First-principles data

* RuO2 in Pa-3: vdW-DF-cx isotropic modulus of rigidity 157 GPa, Young's modulus (isotropic average) 403 GPa, ν_iso 0.281, elastic stiffness constant C11 493 GPa, elastic stiffness constant C12 214 GPa, elastic stiffness constant C13 214 GPa
* baghdadite (Ca3ZrSi2O9): HSEsol calculated smallest direct gap 6.54 eV
* Ba3Cr2O8 in R-3m: B3LYP spin magnetic moment of Cr 0.74 Bohr magnetons
* L12 Cu3Au in Pm-3m: r²SCAN+D4 bulk modulus B 168 GPa [experiment: bulk modulus = 152 GPa]
* TlCl in Pm-3m: r²SCAN-L calculated smallest direct gap 2.44 eV [experiment: smallest direct gap = 3.41 eV (CsCl structure, 4.2 K, X6+ to X6-)]
* cubic Laves phase YAl2: optB86b-vdW unit-cell edge length a 7.840 angstrom [experiment: a = 7.863 Å (powder XRD)]
* rock salt EuSe: r²SCAN+D3 formation energy from the elements -2.36 eV per atom [experiment: formation enthalpy = -392.4 kJ/mol (rock-salt, 298 K)]
* Tl2Hg3Se4 in C2/c: rev-vdW-DF2 formation energy from the elements -0.24 eV per atom
* scheelite-type CaMoO4 in I41/a: r2SCAN meta-GGA formation energy from the elements -2.76 eV per atom [experiment: formation enthalpy = -1541.4 kJ/mol (single crystal, 298 K)]
* BaNd2Ti3O10 in P2_1/m: r2SCAN meta-GGA (remark: it relaxed far from the starting structure) formation energy from the elements -3.54 eV per atom
* Mn3B4 in Immm: revPBE+D3 formation energy from the elements -0.50 eV per atom [experiment: formation enthalpy = -236.4 kJ/mol, or -0.35 eV/atom (orthorhombic, 298 K)]
* crocoite (PbCrO4): revPBE (remark: it relaxed far from the starting structure) average volume per atom 17.2 A^3/atom [experiment: volume = 14.67 Å³/atom (diffraction)]
* zinc-blende InP in F-43m: r²SCANh elastic stiffness constant C33 102 GPa, elastic stiffness constant C44 47.9 GPa, elastic stiffness constant C66 47.9 GPa [experiment: C44 = 45.6 GPa (zincblende, 300 K)]
* distorted inverse spinel LiCuVO4: HSEsol (remark: of the electrons alone, at long wavelengths) n 2.06, birefringence Δn 0.214
* Rh2TiSn in I4/mmm: PET-MAD (a learned potential that was trained on r²SCAN), at its own relaxed structure and not DFT's formation energy from the elements -0.77 eV per atom
* K2Ce(PO4)2 in I4_1/amd, at the r2SCAN geometry: HSE06 with spin-orbit coupling calculated bandgap energy 3.03 eV [experiment: K2Ce(PO4)2 (P21/c): band gap = 2.46 eV (optical absorption)]